Calculated properties

orthorhombic magnesium aluminate (MgAl2O4) [Imma] (+2.4% biaxial strain in the (010) plane) was studied in rigid-ion Morse (force field) (remark: without LO-TO splitting), where its ω_max(Γ) equals 846 1/cm. As measured, unstrained MgAl2O4 (cubic spinel, Fd-3m) has a highest zone-centre phonon of 768 cm⁻¹ (single crystal, confocal Raman).

tetragonal AlGaP2 [P-4m2] (+0.5% biaxial strain in the (001) plane) was studied in PBE, where its volume equals 21.0 Å³/atom.

Be2Cd3S4Te [I-4m2] was studied in PBEsol, where its Debye temperature Θ_D from the average sound velocity equals 239.0 K.

trigonal S4Se4Sn3Zr [P3m1] (+1.2% biaxial strain in the (0001) plane) was studied in optB86b-vdW (remark: doubtful: the gap is so narrow that the bands may be inverted), where its reciprocal of the direction-averaged inverse hole effective mass equals 0.270 m0.

Ca2HfGeO6 [P4/mmm] was studied in PBEsol, where its CBM effective mass equals 0.35 m0.

Within GLLB-SC, InAl3P4 [Pm] (at 1 GPa) is found to have a calculated band-gap energy of 2.61 eV.

SbNbO4 [Cmmm] was studied in PBEsol (remark: doubtful: it includes the strain energy of another functional's geometry), where its enthalpy of formation equals -1.95 eV per atom.

Within PET-OMat-S (machine-learned potential), olivine lithium manganese phosphate (+1.2% biaxial strain in the (001) plane) is found to have a strain energy E_s of 1.736 meV per atom and an average of the two in-plane principal stresses (tension taken as positive) of 2.038 GPa.

Within HSE06@PBE, Ga7AlN8 [Cm] (-1.5% uniaxial strain along [010], other dimensions held) is found to have a calculated band-gap energy of 3.27 eV.

HgCd5Te6 [Cm] was studied in PBEsol, where its volume equals 34.3 Å³/atom.

Within vdW-DF2, TaV2 Laves phase [Fd-3m] is found to have a density of states within about 0.2 eV of the Fermi energy of 1.234 states/eV per atom.

Within MEAM (force field), NiAl2 [P-3m1] (+1.5% biaxial strain in the (0001) plane) is found to have a volume of 14.3 Å³/atom.

alpha-zirconium monosilicide [Pnma] (-1.5% biaxial strain in the (010) plane) was studied in optB88-vdW, where its density of states within about 0.2 eV of the Fermi energy equals 0.254 states/eV per atom.

Within PBE, rhombohedral Al2LuO6Y [R32] (+2% biaxial strain in the (0001) plane, other dimensions held) is found to have an average nearest-neighbor distance of 1.993 Å, a shortest bond length from Lu to its first coordination sphere of 2.208 Å and a maximum first-shell bond length around lutetium of 2.208 Å.

Within PET-MAD-S 1.6 (machine-learned potential), a sheet of GeBiSbTe4 (+3% uniaxial strain along a shortest lattice vector, other dimensions held) is found to have a strain energy E_s of 4.717 meV per atom and a σ_2D (uniaxial, tensile positive) of 2.152 N/m.

Within MACE-MPA-0 (machine-learned potential), rhombohedral MoNSiZr [R3m] is found to have an elastic stiffness c44 of 45.85 GPa, a ν_H of 0.334, a polycrystalline longitudinal elastic wave velocity v_l of 4.645 km/s, a shear sound speed (polycrystalline) of 2.322 km/s and a Debye temperature Θ_D from the average sound velocity of 319.1 K.

Within PBE, Nb3N2 [R-3m] (+3% biaxial strain in the (0001) plane) is found to have a volume of 13.0 Å³/atom.

Within rSCAN, monoclinic Ir4Mo2NbSi4Ta [Pm] (-2.4% biaxial strain in the (001) plane) is found to have a calculated band-gap energy of 0.00 eV.

monoclinic Cd2MgSeTe2 [Cm] was studied in PBEsol, where its enthalpy of formation equals -0.60 eV per atom.

LaGaO3 [Pm-3m] was studied in r2SCAN, where its bulk elastic modulus equals 205 GPa. As measured, LaGaO3 (Pnma) has a bulk modulus of 165 GPa (second-order Birch-Murnaghan fit to published V-P data).

triclinic GeInO7SiY [P1] (+1% biaxial strain in the (001) plane) was studied in PBE (remark: doubtful), where its reciprocal of the direction-averaged inverse hole effective mass equals 2.203 m0.

Within PET-OMat-S (machine-learned potential), μ-Nb6Co7 [R-3m] (+2% biaxial strain in the (0001) plane) is found to have a volume of 14.1 Å³/atom.

cubic Al2CoCu [Fm-3m] was studied in PBEsol, where its density of states within about 0.2 eV of the Fermi energy equals 0.515 states/eV per atom and its average Fermi velocity equals 5.523 10⁵ m/s.

Within MS2, cubic indium (In) [Im-3m] (-2% uniaxial strain along [111]) is found to have a density of states within about 0.2 eV of the Fermi energy of 0.451 states/eV per atom, an average Fermi velocity of 15.73 10⁵ m/s, a strain energy E_s of 0.449 meV per atom and a σ_uniaxial (tensile > 0) of -0.283 GPa.